Computed values

When the (11-20) surface of K2NaCl3 [P-3m1] (4.3 Å film) is calculated with DFT-PBE, the surface energy is 0.21 J m⁻².
When orthorhombic CrMoCN [Pmm2] is calculated with DFT-PBE, the lattice parameter a is 2.718 angstrom, the unit-cell parameter b is 2.812 angstrom and the lattice parameter c is 4.853 angstrom.
When NaCl is calculated with GW (G₀W₀@PBEsol), the computed Eg is 7.99 eV. Experiment gives it a band gap of 8.97 eV.
When the (11-20) surface of MgZn2S3 [P3m1] (7.7 Å film) is calculated with PW91 (remark: doubtful: it includes the strain energy of another functional's geometry), the surface energy is 0.45 J m⁻².
When a thin (100)-oriented layer of Mg3H2Cl4 (thickness: approx. 7 Å, indexing: ordered cell, substitution: I for outermost Cl) is calculated with HSE06@PBE, the computed minimum direct band gap is 3.375 eV.
We ran DFT-PBEsol on triclinic In6Ga2BAl3Sb12 [P1] and found that its enthalpy of formation is 0.01 eV per atom.
We ran revTPSS on Si(110) surface (H-capped slab of thickness 7.7 Å) and found that its electron affinity χ is 3.63 eV.
When the (010) surface of TiTa [Cmmm] (18.6 Å film) is calculated with DFT-PBEsol, the electron work function is 4.12 eV.
When hexagonal GaTe [P63/mmc] is calculated with DFT (LDA), the volume is 28.7 Å3/atom. In experiments on GaTe (C2/m), the volume is 29.94 Å³/atom (diffraction).
When tetragonal ordered Hf0.5Ti0.5O2(100) surface [P-42_1m] (film thickness 9.5 Å) is calculated with DFT-PBEsol, the ionization potential is 7.59 eV.
When indium-site silver (site 1 of 3) in rhombohedral Pt2In3Sn [R3m] (16.7% Ag doping) is calculated with DFT-PBEsol, the DOS within ~0.4 eV of EF is 0.360 states/eV per atom.
We ran DFT-PBE on rhombohedral CoAuIn4 [R-3m] and found that its volume is 22.3 Å3/atom.
We ran DFT-PBE on tetragonal Sr2HfNbO6 [P4/mmm] and found that its volume is 13.8 Å3/atom.
We ran PET-OMAD-S (machine-learned potential) on tetragonal Ga2PN [P-4m2] and found that its volume is 15.3 Å3/atom.
When orthorhombic W2HfSnS8 [Pmm2] is calculated with DFT (LDA), the computed Eg is 0.00 eV.
We ran DFT-PBE on GeSiO4 [C2] and found that its volume is 16.3 Å3/atom.
We ran vdW-DF-cx on a neutral tungsten vacancy in orthorhombic CsNbWO6 [Imma] (36-atom host supercell) and found that its net spin magnetisation per cell is 6 μ_B and its largest single-site spin moment (m_max) is 0.734 μ_B.
We ran revPBE+D3(BJ) on a neutral selenium-on-sulfur antisite defect (site 1 of 3) in monoclinic ordered MgS0.5Se0.5 [Cm] (pure-element reservoirs, 36-atom supercell) (remark: doubtful: it includes the strain energy of another functional's geometry) and found that its formation enthalpy is 0.65 eV.
We ran DFT-PBEsol on orthorhombic ordered Cd0.2Hg0.8S(100) surface [Imm2] (film thickness 4.2 Å) and found that its surface energy is 0.22 J m⁻².
We ran DFT-r2SCAN on rhombohedral Ag(11-20) surface [R-3m] (film thickness 7.2 Å) and found that its surface energy is 1.03 J m⁻². In experiments on Ag (Fm-3m), the mean surface energy is 1.1 J/m² (solid-vapour, at the melting point).
When a thin (111)-oriented layer of ordered Mg0.75Cd0.25 (roughly 13 Å in thickness, outermost Cd sites occupied by Li) is calculated with RPBE (remark: doubtful), the DOS within ~0.2 eV of EF is 0.523 states/eV per atom.
When Cu substituting for Pd in C15 Laves phase BaPd2 [Fd-3m] (1 in 16) is calculated with SCAN (remark: doubtful), the DOS within ~0.4 eV of EF is 0.295 states/eV per atom.
We ran DFT-PBEsol on monoclinic Li3Al2GaO6(010) surface [C2/m] (film thickness 8.5 Å) and found that its average nearest-neighbor distance is 1.890 angstrom, its height difference between the highest and lowest nuclei in the film is 7.220 angstrom and its minimum nearest-neighbour distance is 1.767 angstrom.
We ran PBE+D3(BJ) on monoclinic In6Ga2Te3Se5 [Pm] and found that its volume is 30.1 Å3/atom.